First-principles data

formula	symmetry	system	method	remark	result	expt.
metallic silver	-	-0.75% (110) biaxial strain	DFT (PBEsol)	-	room-temperature resistivity 2 μΩ·cm	unstrained Ag (Fm-3m): resistivity = 1.59 μΩ cm (bulk)
scandium(III) phosphate	Cmmm	-	GW (G0W0@r²SCAN)	-	computed bandgap 3.6 eV	ScPO4 (I41/amd): optical gap = 7.0 eV (single crystal, excitonic)
NaCaScF6	P3	-	PET-MAD-S 1.6 (machine-learned potential)	-	atomic volume 11 Å³/atom	-
CdNiC2O6	R-3	-2% (0001) biaxial strain	DFT (r2SCAN)	without LO-TO splitting	highest phonon wavenumber at q = 0 (without LO–TO splitting) 1435 1/cm	-